formula  symmetry  case  theory  remark  result  measured
trigonal YHfONTe  P$\bar{3}$m1  -  r2SCAN  -  volume 17.6 Å³ per atom  -
tetragonal BeAl$_{2}$SiN$_{4}$  I$\bar{4}$2m  -  DD-r2SCANH  -  excess of the least direct gap over the band gap by DD-r2SCANH 0.00 eV  -
TiNbVO6  C2/m  -  HSE06  -  calculated least direct gap 2.60 eV  -
hexagonal NaBiSb  P$\bar{6}$m2  -  r2SCAN+rVV10  -  net magnetic moment 0.00 μB per atom  -
triclinic TeSe$_{2}$  P$\bar{1}$  -  r2SCAN  -  shear modulus 10 GPa; Young's modulus 24 GPa  -
cubic Al$_{4}$SnTe$_{4}$  Pa$\bar{3}$  -  HSEsol  -  calculated band gap 1.90 eV  -
ZnGeN2  I-42d  -  HSE06  -  calculated band gap 3.00 eV  ZnGeN2 (Pna21): band gap 3.2 eV
triclinic HgTi$_{2}$O$_{5}$  P$\bar{1}$  -  r2SCANh, of the electrons alone, at long wavelengths  -  birefringence 0.272; refractive index 1.952  -
monoclinic La$_{3}$Ni$_{2}$TaO$_{9}$  P2$_{1}$/c  -  r2SCAN+U  -  formation energy -3.07 eV per atom  -
orthorhombic Ti$_{2}$MoSi  Ama2  -  r2SCAN  the magnetic order is undecided  net magnetic moment 0.00 μB per atom  -
hexagonal HfNb$_{4}$O$_{8}$  P6$_{3}$/mmc  -  HSE06  without LO-TO splitting  highest zone-center phonon frequency 732 cm⁻¹  -
orthorhombic scandium tantalate  Cmmm  -  r2SCAN+U  -  formation energy -3.53 eV per atom  -
rhombohedral MgW$_{6}$O$_{12}$  R$\bar{3}$  temperature: 300, grain: 50  r2SCAN  -  lattice thermal conductivity along c at 300 K by the Boltzmann equation in r2SCAN 12.56 W/(m K); share of the lattice thermal conductivity in r2SCAN at 300 K that is left in grains of 50 nm 31 %  -
trigonal Ti$_{4}$Sn$_{5}$O$_{18}$(30$\bar{3}$2) slab  P321  -  r2SCAN  -  surface energy 1.32 J/m²  -
NaSc3S4  R-3m, #166  -  r2SCAN  -  logarithmic mean energy of the phonons that couple 18.4 meV; London penetration depth without defects in r2SCAN 77 nm; coherence length without defects in r2SCAN 114 nm; spread of the superconducting gap over the Fermi surface in r2SCAN 73 %; product of λ and the phonons' mean square energy in r2SCAN 280 meV²  -
tetragonal Mn$_{2}$B$_{2}$H  I4$_{1}$/amd  -  r2SCAN  -  volume 7.2 Å³ per atom  -
LaFe3CoSb12  R-3  temperature: 300, mass of: La, mass: 232.0  Boltzmann equation in r2SCAN, with La's mass set to 232  -  share of the lattice thermal conductivity that is tunnelling between modes at 300 K by the Boltzmann equation in r2SCAN, with one element's mass changed 5.65 %; share of the heat-carrying phonons' scattering that is by four-phonon collisions at 300 K by the Boltzmann equation in r2SCAN, with one element's mass changed 6.4 %; free path beyond which half of the heat is carried at 300 K by the Boltzmann equation in r2SCAN, with one element's mass changed 25.9 nm; lattice thermal conductivity along a at 300 K by the Boltzmann equation in r2SCAN, with one element's mass changed 3.29 W/(m K); lattice thermal conductivity along b at 300 K by the Boltzmann equation in r2SCAN, with one element's mass changed 3.29 W/(m K); lattice thermal conductivity along c at 300 K by the Boltzmann equation in r2SCAN, with one element's mass changed 3.64 W/(m K)  -
orthorhombic Cs$_{2}$SnP$_{2}$  Ibam  -  r2SCAN  -  shear modulus 6 GPa; Young's modulus 17 GPa  -
monoclinic gallium(II) sulfide  P2/m  -  r2SCAN  -  volume 23.2 Å³ per atom  GaS (P63/mmc): volume 21.57 Å³/atom (diffraction)
rhombohedral AlSi$_{2}$P  R3m  -  r2SCAN+rVV10  -  volume 20.4 Å³ per atom  -
rhombohedral CaZnGaAs$_{2}$  R$\bar{3}$m  -  r2SCAN  -  density 4.92 g/cm³; energy above competing phases 7 meV/atom; cohesive energy 3.21 eV/atom  -
monoclinic MgNb$_{6}$O$_{16}$  Cm  -  r2SCAN  -  density 5.10 g/cm³; energy above competing phases 52 meV/atom; cohesive energy 6.59 eV/atom  -
orthorhombic Ta$_{3}$VB$_{8}$  Fmmm  -  r2SCAN  -  net magnetic moment 0.08 μB per atom  -
monoclinic HfSn$_{3}$O$_{8}$  P2/m  -  r2SCAN  -  formation energy -2.35 eV per atom  -
orthorhombic BeGaAlO$_{4}$  Pnma  -  r2SCAN  -  volume 8.6 Å³ per atom  -
SrCdO2  Pnma  -  r2SCAN's bands fitted to HSE06's (with spin-orbit coupling)  -  band gap of the bands used, in HSE06 with spin-orbit coupling, negative for an overlap 2.01 eV  -
In2ThO4  P4/mmm  -  r2SCAN  -  net magnetic moment 0.00 μB per atom  -
orthorhombic Cs$_{2}$Hg$_{3}$Sb  Fmmm  -  r2SCAN  -  net magnetic moment 0.00 μB per atom  -
triclinic Bi$_{8}$Zr$_{3}$Ti$_{5}$O$_{28}$(100) slab  P1  -  r2SCAN  -  surface energy 0.79 J/m²  -
hexagonal ScCoSn  P$\bar{6}$2m  -  r2SCAN  -  largest atomic moment 1.22 μB; magnetisation 0.00 T; size of the spin polarisation at Fermi level 0.00 %; lead of parallel spins over the best other order -10 meV per magnetic atom  -
Gd2Y2O4TeF2  R-3m  -  r2SCAN  -  bulk modulus 121 GPa  -
pyrite-type germanium oxide  -  carriers: electrons  a thermal average over PBEsol's bands (fitted to HSE06's)  -  electrons' conductivity mass on HSE06's bands 0.226 mₑ  -